Calculations on W2S3Te (space group Pm, No. 6) with r²SCAN+rVV10 yield a calculated minimum direct energy gap of 1.591 eV.
With r²SCAN+D3(BJ), we obtain for Cd2Mg2SSe3 (space group P3m1, No. 156) a calculated minimum direct energy gap of 1.858 eV.
Calculations on CdHg3Te4 (space group I-42m, No. 121) (pressure: 1 GPa) with HSE yield a calculated minimum direct energy gap of 0.367 eV.
With evGW0@r²SCAN, we obtain for NaH4WNS4 (space group I-4) a calculated minimum direct energy gap of 4.004 eV.
With optB88-vdW, we obtain for Sc3Y2Al2N7 (space group R-3m, No. 166) a calculated minimum direct energy gap of 1.135 eV.
With r²SCAN, we obtain for LaOBr (lanthanum oxybromide) (space group P4/nmm, No. 129) (pressure: 0.5 GPa) a calculated minimum direct energy gap of 4.256 eV. In experiments on LaOBr (P4/nmm) at ambient pressure, the optical gap is 5.35 eV (powder, diffuse reflectance edge).
With TASK, we obtain for AlSeCl7 (space group P1) (at 4 GPa) a calculated minimum direct energy gap of 3.635 eV.
Calculations on InGa3N4 (space group Amm2, No. 38) (+2% equibiaxial strain in (001)) with HSE yield a calculated minimum direct energy gap of 1.920 eV. Measurements on In0.25Ga0.75N (alloy, wurtzite, P63mc) find a band gap of 2.71 eV (film, spectroscopic ellipsometry).
With M06, we obtain for Sc2S2Se (space group Immm, No. 71) (ε_[001] = -1%, uniaxial) a calculated minimum direct energy gap of 3.208 eV.
With DSH, we obtain for tetragonal tungsten(VI) oxide (space group P4/ncc, No. 130) (under uniaxial strain of +3% in the [110] direction, other dimensions fixed) a calculated minimum direct energy gap of 2.570 eV. In the lab, unstrained WO3 (P21/c) shows a smallest direct gap of 3.5 eV (direct optical gap, photoelectrochemical).
With HSE, we obtain for Cu2AlBSe4 (space group I-4, No. 82) (ε_[001] = +3%, uniaxial) a calculated minimum direct energy gap of 2.592 eV, a strain energy Es of 3.743 meV/atom and a tension-positive uniaxial stress of 2.132 GPa.
With GGA-PBEsol, we obtain for PbTiO3 (PTO) (space group P2_1/m, No. 11) (+3% equibiaxial strain in (100)) a calculated minimum direct energy gap of 3.057 eV.